Simulation summary

Ta2W2S3Se5 (Cm) | rev-vdW-DF2 | cell volume per atom: 20.4 Å³/atom
K2MgSnTe4(100) (I-42m), 4.3 Å film | PBEsol+D3(BJ) (remark: doubtful: it includes the strain energy of another functional's geometry) | surface energy σ: 0.43 J/m^2
beta-RbSiH3, neutral V_H (site 2 of 2), 30-atom cell, from the pure elements | r2SCAN | defect formation enthalpy ΔH_f: 1.09 eV
MnPbTeO6 (P312) | r2SCAN (remark: not the ground state) | lattice parameter a: 5.098 Å | lattice parameter c: 5.441 Å [experiment: a = 5.101, c = 5.396 Å (300 K, neutron powder diffraction)]
CaAg5 (F-43m), neutral V_Ag (16-fold site), 24-atom cell, Ca-rich | vdW-DF2 (remark: doubtful: a label or description may not fit the structure that was computed) | defect formation enthalpy ΔH_f: 0.23 eV
MoCo3Si4 (R3), neutral N interstitial, 32-atom cell, from the pure elements | r2SCAN | defect formation enthalpy ΔH_f: 1.26 eV
CoAl(001) (P213), 9.1 Å film | LDA | theoretical band gap: 0.00 eV [experiment: bulk CoAl (Pm-3m): band gap = 0 eV (metallic, no gap)]
ZrNbMn4(10-10) (P-3m1), 4.2 Å film | PBEsol | theoretical band gap: 0.00 eV